First-principles data

* CuPdV₃ in I4mm: DFT-r2SCAN mean atomic volume 13.4 Å3/atom
* Hg₃Th in P6₃/mmc: DFT-r2SCAN net magnetic moment μ 0.00 μB/atom
* CePd2Ga2 in P4/nmm: DFT-r2SCAN formation enthalpy -0.83 eV per atom
* chalcopyrite MgSiAs2 in I-42d, (102) surface: r2SCAN+rVV10 surface energy σ 0.87 J/m^2
* Ag₂SiSe₃ in Cmc2₁, P(Se) defect: the study of a defect (r2SCAN+rVV10, against HSE06's band edges) ΔH_f of the defect at E_F = E_VBM + E_g/2 in its most favorable growth limit 0.06 eV
* Ni₂Ti₄P₃ in Amm2, Bᵢ defect: DFT-r2SCAN binding energy of an extra boron atom to the host lattice -0.97 eV, lattice volume expansion due to a single boron interstitial 10.4 Å3, change in total magnetic moment of the cell on adding one B atom 0.00 μ_B
* Zr₂Hf₂N₃ in C2/m: r2SCAN+rVV10 net magnetic moment μ 0.00 μB/atom
* Magnéli phase Ti₉O₁₇: r2SCAN+U mean atomic volume 10.6 Å3/atom; vs expt.: volume 10.45 Å³/atom (diffraction)
* Nb₂LiO₅ in Cmcm, (130) face: DFT-r2SCAN surface energy σ 0.95 J/m^2
* hexagonal TaB₂, no spin: DFT-r2SCAN calculated energy band gap 0.00 eV; vs expt.: TaB2 (P6/mmm): band gap 0 eV (metallic, no gap)
* ZnGaPS in R3m: r2SCAN+rVV10 (remark: without LO-TO splitting) highest phonon wavenumber at q = 0 (without LO–TO splitting) 379 cm^-1
* spinel Ga₂ZnO₄ in Fd3̄m: G0W0 from r2SCAN calculated smallest vertical QP gap minus fundamental QP gap (G₀W₀ without e–h interaction) 0.25 eV